Simulation summary

| formula | symmetry | method | result | lab value |
|---|---|---|---|---|
| MgB₂F₈ | P-3m1, trigonal | SevenNet-0+D3(BJ) (machine-learned potential) | wavenumber of the lowest-lying optical phonon at the Brillouin zone centre (negative if imaginary) 11.91 cm^-1 | - |
| Cu₂CsBr₃ | Cmcm, orthorhombic | DFT-PBEsol | CBM effective mass 0.30 m_0 | - |
| Ni₃PtGe₄ | Pm, monoclinic | DFT-PBE | heat of formation -0.35 eV per atom | - |
| lithium metal | Fm-3m, cubic | MEAM (force field) | average volume per atom 21.3 A^3/atom | volume 21.35 Å³/atom (diffraction) |